First-principles data

| crystal | space group | case | theory | remark | result | experimental value |
|---|---|---|---|---|---|---|
| InAlPSb(11-20) | R3m | film thickness 6.3 Å | r²SCAN | - | EA 4.87 eV | - |
| GaAl3As4 | P2/m | neutral Al-on-Ga antisite, 32-atom cell, from the pure elements | PBE | - | defect formation energy -0.58 eV | - |
| Co3Ag(100) | I4/mmm | film thickness 5.5 Å | MACE-MPA-0 (machine-learned potential) | - | E_surf 1.76 J/m^2 | - |
| beryllium aluminium oxide | P21/m | - | MACE-MPA-0 (machine-learned potential) | - | average volume per atom 10.6 A^3/atom | BeAl2O4 (Pnma): volume = 8.14 Å³/atom (diffraction) |
| Fe2NiC | Cc | - | PBEsol | - | formation enthalpy 0.04 eV per atom | - |
| SnSiGe2O8 | Imm2 | - | rigid-ion Morse (force field) | - | transverse wave speed cT in a polycrystalline solid 3.550 km s⁻¹; Debye temperature (elastic) 557.4 K | - |
| InAl2P3(010) | Imm2 | film thickness 17.8 Å | HSE06 | - | ionization energy 5.97 eV | - |
| cubic Sr2NiWO6 | Fm-3m | - | HSE06 | - | maximum local spin moment 1.733 Bohr magnetons | Sr2NiWO6 (tetragonal B-site ordered double perovskite, I4/m): ordered moment = 1.9 μB (for Ni, 1.5 K, neutron powder diffraction) |
| WMoS2Se2 | Pm | - | PBE0@PBE | - | computed direct gap Eg,dir 2.355 eV | WMoS2Se2 (alloy, P63/mmc): optical gap = 1.74 eV (nanostructure, UV-Vis absorbance) |
| ZnSiPAs | Cc | - | HSE06@PBE | - | computed widest gap in the density of states around EF 1.796 eV; computed E_gap (HOMO-LUMO) 1.796 eV | - |
| GaIn3N4 | P-43m | - | PBE | - | length of lattice vector a 4.916 Å | - |
| ordered Cs0.5Rb0.5(100) | P4/mmm | film thickness 10.4 Å | PBE | - | N(E) within ~0.2 eV of EF 1.099 states/eV per atom | - |
| ordered Ta0.75Nb0.25P | C2 | - | PET-MAD-S 1.6+D3(BJ) (machine-learned potential) | - | compression modulus 174 GPa | - |
| Cu2Sb-type manganese aluminum germanide(001) | P4/nmm | film thickness 11.7 Å | PBE | - | N(E) within ~0.2 eV of EF 0.472 states/eV per atom; degree of spin polarisation around EF 1.90 %; maximum local spin moment 2.038 Bohr magnetons | - |
| ordered Mo0.75W0.25S2 | Imm2 | antimony incorporated on the molybdenum sublattice (SbMo) (site 2 of 2), substituted fraction x = 1/6 | rVV10 | - | length of lattice vector a 3.301 Å; lattice parameter b 24.54 Å; c-axis lattice parameter 5.720 Å; mean dopant–neighbour distance over the 6 closest atoms 2.574 Å; relative change in volume per atom 4.070 % | - |
| InGaAl2P4(010) | Cm | film thickness 6.0 Å | HSE06@PBE | - | computed direct gap Eg,dir 1.271 eV | - |
| HfNbC2 | P4/mmm | zirconium incorporated on the hafnium sublattice (ZrHf), substituted fraction x = 1/8 | PW91 | - | N(E) within ~0.4 eV of EF 0.280 states/eV per atom | - |
| demicheleite-(Cl) (bismuth thiochloride) | - | neutral vacant sulfur site (VS), 24 atoms per supercell, pure elements as reference | MACE-MPA-0 (machine-learned potential) | doubtful: it includes the strain energy of another functional's geometry | defect formation energy 1.36 eV | - |
| MgAl3 | Cmmm | neutral vacant magnesium site (VMg), supercell of 32 atoms, under aluminum-rich conditions | LAK | doubtful: it includes the strain energy of another functional's geometry | defect formation energy 1.06 eV | - |
| ordered InP0.8As0.2 | R3m | silicon incorporated on the phosphorus sublattice (SiP) (site 1 of 4), substituted fraction x = 1/16 | PBEsol | - | length of lattice vector a 4.185 Å; c-axis lattice parameter 51.50 Å; mean dopant–neighbour distance over the 4 closest atoms 2.553 Å; relative change in volume per atom 0.328 % | - |
| BaSrTiSnO6 | I-4 | - | SevenNet-l3i5+D3(BJ) (machine-learned potential) | - | formation enthalpy -2.77 eV per atom | - |
| La2TiBiO6 | R3 | zirconium incorporated on the titanium sublattice (ZrTi), substituted fraction x = 1/4 | r²SCAN | doubtful: it includes the strain energy of another functional's geometry | ΔE_sub -0.89 eV | - |
| bcc Fe | Im-3m | (111) surface, 5.6 Å film | optB88-vdW | doubtful: it includes the strain energy of another functional's geometry | E_surf 3.21 J/m^2 | Fe (Im-3m): mean surface energy = 2.1 J/m² (generally measured just below the melting point) |
| TiNbSi4 | Pmma | (100) surface, 5.4 Å film | r²SCAN | - | N(E) within ~0.2 eV of EF 0.391 states/eV per atom | - |